Computed values

## CrHfTiO7 (P-3, No. 147)
r²SCAN+rVV10 results
calculated lowest direct bandgap: 2.90 eV

## NiV2O5 (C2/c, No. 15)
r²SCAN+U results
calculated lowest direct bandgap: 1.15 eV

## Na3SmSb2 (Ia-3, No. 206)
hybrid DFT (HSE06) results
remark: 4f levels left out
calculated lowest direct bandgap: 2.08 eV
calculated fundamental gap including spin–orbit effects: 1.78 eV

## Sr2SnWO6 (P-3, No. 147)
DFT (r2SCAN) results
calculated lowest direct bandgap: 2.72 eV

## AlO(OH) (Pca2_1, No. 29)
hybrid DFT (HSE06) results
calculated lowest direct bandgap: 8.00 eV

## NiNb2N4 (Immm, No. 71)
DFT (r2SCAN) results
calculated lowest direct bandgap: 0.67 eV

## Zn3ZrS5 (Pmn2_1, No. 31), non-spin-polarized
r²SCAN+rVV10 results
calculated lowest direct bandgap: 1.19 eV

## Sb4B19O2N17Br5F (P1, No. 1)
hybrid DFT (HSE06) results
calculated lowest direct bandgap: 1.62 eV

## Al2SbAs (P-4m2, No. 115)
hybrid DFT (HSE06) results
calculated lowest direct bandgap: 1.33 eV

## MgB3N3Se (P-1, No. 2)
hybrid DFT (HSE06) results
calculated lowest direct bandgap: 3.96 eV

## CaScCF (P4/nmm, No. 129)
DFT (r2SCAN) results
calculated lowest direct bandgap: 1.41 eV

## BaNi2HfO6 (P1, No. 1)
r²SCAN+U results
calculated lowest direct bandgap: 0.19 eV

## SrZnO2 (Cmcm, No. 63)
r²SCAN+U results
calculated lowest direct bandgap: 2.48 eV
experiment: SrZnO2 (Pnma): band gap = 3.95 eV (nanostructure, optical absorption edge)

## ZnGe2P2 (P1, No. 1)
r²SCAN+rVV10 results
calculated lowest direct bandgap: 1.49 eV

## MgZnGe2As3P (P1, No. 1)
hybrid DFT (HSE06) results
calculated lowest direct bandgap: 1.47 eV

## NbVS4 (Pmmn, No. 59)
hybrid DFT (HSE06) results
calculated lowest direct bandgap: 0.76 eV

## MoNSeO7 (P-1, No. 2)
r²SCAN+rVV10 results
calculated lowest direct bandgap: 1.96 eV

## Be2SiO4 (Pmn2_1, No. 31)
hybrid DFT (HSE06) results
calculated lowest direct bandgap: 8.12 eV
experiment: Be2SiO4 (R-3): band gap = 8.5 eV (single crystal, 300 K, estimate from VUV reflection and luminescence excitation spectra)

## Cs3Cu2Br9 (R-3c, No. 167)
hybrid DFT (HSE06) results
calculated lowest direct bandgap: 1.19 eV

## TiPtPb (F-43m, No. 216)
hybrid DFT (HSE06) results
calculated lowest direct bandgap: 2.00 eV
calculated fundamental gap including spin–orbit effects: 1.05 eV

## Cs2KMoOF5 (I4mm, No. 107)
DFT (r2SCAN) results
calculated lowest direct bandgap: 0.65 eV

## BaIr(PO4)2 (C2/m, No. 12)
hybrid DFT (HSE06) results
calculated lowest direct bandgap: 1.63 eV

## ZrSeF2 (P-1, No. 2)
r²SCAN+rVV10 results
calculated lowest direct bandgap: 0.79 eV

## Fe3Mo2O9 (P21)
r²SCAN+U results
calculated lowest direct bandgap: 0.74 eV

## Bi4TeS5 (P2_1/m, No. 11)
r²SCAN+rVV10 results
calculated lowest direct bandgap: 1.37 eV

## TiO2 (C2/c, No. 15)
DFT (r2SCAN) results
calculated lowest direct bandgap: 4.05 eV
experiment: TiO2 (anatase, I41/amd): smallest direct gap = 3.5 eV

## GaSiAsO5 (P1, No. 1)
r²SCAN+rVV10 results
calculated lowest direct bandgap: 3.73 eV

## ZnGeSiO5 (Pnnm, No. 58)
DFT (r2SCAN) results
calculated lowest direct bandgap: 2.17 eV

## BiMg3O5 (P1, No. 1)
r²SCAN+rVV10 results
calculated lowest direct bandgap: 2.05 eV

## Ca2Mn2P3H (Cmcm)
hybrid DFT (HSE06) results
calculated lowest direct bandgap: 2.24 eV

## RbBi3S5 (Pnma)
hybrid DFT (HSE06) results
calculated lowest direct bandgap: 2.03 eV
calculated fundamental gap including spin–orbit effects: 1.59 eV

## InVO3 (P2/c, No. 13)
r²SCAN+U results
calculated lowest direct bandgap: 1.19 eV